| Compound | Space group | Case | Method | Remark | Result | experiment |
|---|---|---|---|---|---|---|
| Ga8 S2 Se5 Te1 | #6 | neutral missing gallium atom (site 5 of 8), 32-site supercell, all Δμ = 0 relative to the elemental phases | PET-MAD-S 1.6+D3(BJ) (machine-learned potential) | - | E$_{form}$ 2.36 eV | - |
| Au1 Ga2 Zr1 | #123 | neutral missing gallium atom, 32-site supercell, all Δμ = 0 relative to the elemental phases | PBEsol | - | E$_{form}$ 1.75 eV | - |
| (0001)-oriented Co2 Fe7 surface | #164 | 14.6 Å thin film | vdW-DF2 | doubtful: it includes the strain energy of another functional's geometry | surface energy σ 2.59 J/m2 | - |
| Co3 Mn4 Rh1 | #139 | - | r²SCAN+rVV10 | - | mean density of states in a window of roughly ±0.2 eV centred on E$_{F}$ 0.698 states/eV per atom; electron spin polarization in an energy window around E$_{F}$ 72.98 %; maximum atom-resolved spin moment 3.220 μB | - |
| (110)-oriented Au4 Pt1 Y5 surface | #123 | 7.5 Å thin film | r2SCAN | - | surface energy σ 1.10 J/m2 | - |
| PdNi4 | I4/m | - | EAM (force field) | - | lowest zone-center optical phonon frequency (negative if imaginary) 156.7 cm-1 | - |
| B1 hafnium(IV) carbide | - | substitutional palladium impurity at the hafnium site, 25% Pd substitution | PBEsol+DMFT | - | largest local d moment surviving at long times in the paramagnet 0.042 μB; largest instantaneous d-shell magnetic moment 0.981 μB | - |
| InGaTe3 | P21/c | (001) surface, 11.0 Å film | HSEsol+SOC | - | EA 4.13 eV | - |
| ullmannite-type IrSbS | - | - | HSE06 | - | V/N 18.3 Å³ per atom | IrSbS (Pca21): volume 18.23 Å³/atom (diffraction) |
| (11-20)-oriented Bi1 Cd1 Cl6 K1 surface | #149 | 6.9 Å thin film | PBEsol | - | ionization energy 7.29 eV | - |
| C1 Ni1 Ti1 | #189 | substitutional silicon impurity at the carbon site (next to 3 Ni and 6 Ti), 1 out of 9 | SOGGA | - | substitution energy E$_{sub}$ 0.28 eV | - |
| Zr8Au4Zn3Hg | Immm | - | PET-OMAD-S (machine-learned potential) | - | V/N 18.6 Å³ per atom | - |
| MgPd4Sn2 | R-3m | - | r²SCAN+SOC | - | mean density of states in a window of roughly ±0.2 eV centred on E$_{F}$ 0.445 states/eV per atom | - |
| silver orthoarsenate (Ag$_{3}$AsO$_{4}$) | #161 | substitutional hydrogen impurity at the oxygen site (1-fold site), 1 out of 16 | r2SCAN | - | lattice constant a 8.689 Å; average distance from the dopant atom to the nearest neighboring atom 1.530 Å; per-atom volume change ΔV/V$_{0}$ 0.744 % | - |
| (0001)-oriented hcp cobalt metal surface | #194 | 9.9 Å thin film | PET-OMat-S (machine-learned potential) | - | surface energy σ 2.11 J/m2 | Co (β (HCP), P63/mmc): mean surface energy 2.1 J/m² |
| Cu5Al4 | I4/mmm | (110) surface, 22.2 Å film | HSE06 | - | work function 4.49 eV | - |